crystal; space group; case; experiment; method; volume per atom [Å^3/atom]
LiNdSe2; #166; -; -; DFT (PBEsol); 23.4
Cd3Y2O6; #160; -; -; r2SCAN meta-GGA; 16.0
CsKMoOF5; Imm2; +2% biaxial strain in the (010) plane; -; HSE06 hybrid DFT; 21.3
C16H10HgN4O2; #2; -; volume 10.44 Å³/atom (85 K, diffraction); r2SCAN+D3(BJ); 10.2